| formula | symmetry | case | functional | remark | calculated lowest direct bandgap [eV] | lab value |
|---|---|---|---|---|---|---|
| Mg2Cd3S5 | R-3m | - | HSE06 | - | 2.417 | - |
| imiterite (Ag2HgS2) | P21/c | (100) surface, 11.6 Å film | r2SCAN+D3(BJ)-ATM | - | 1.211 | - |
| CdZn3Se2Te2 | R3m | (11-20) surface, 6.3 Å film | r2SCAN | - | 2.126 | - |
| Pb4SnS4Te | R3m | (11-20)-oriented surface, film thickness 6.3 Å | LDA | doubtful: the cells may differ in a second way, such as a distortion that only some of them made, so their differences needn't come from the stated change | 0.770 | - |
| LaZnPS | R-3m | (11-20)-oriented surface, film thickness 6.5 Å | HSE06 | - | 1.986 | - |
| theta-Al2O3 | - | (100)-oriented surface, film thickness 17.2 Å | HSE06@PBE | - | 6.471 | bulk Al2O3 (sapphire, R-3c): band gap 8.86 eV (perpendicular orientation) |
| Al3B2As5 | Imm2 | (100)-oriented surface, film thickness 5.6 Å | HSE06 | - | 0.677 | - |
| MgZnO2 | Pmma | (100)-oriented surface, film thickness 19.1 Å | r2SCAN+D4 | - | 3.161 | MgZnO2 (alloy, P63mc): band gap 4.5 eV (film) |
| AgSbS2 | P2/c | (001)-oriented surface, film thickness 5.4 Å | HSEsol | - | 1.638 | bulk AgSbS2 (miargyrite, monoclinic, Cc): band gap 1.72 eV (powder, diffuse reflectance spectroscopy) |
| SrTe3 | P-42_1m | (100)-oriented surface, film thickness 3.9 Å | HISS | - | 1.970 | - |
| CaAgAsO4 | I-4 | (100)-oriented surface, film thickness 5.6 Å | r2SCAN | - | 3.159 | - |
| LaSeO3F | P21/m | (001) surface, 6.7 Å film | HISS | - | 6.696 | - |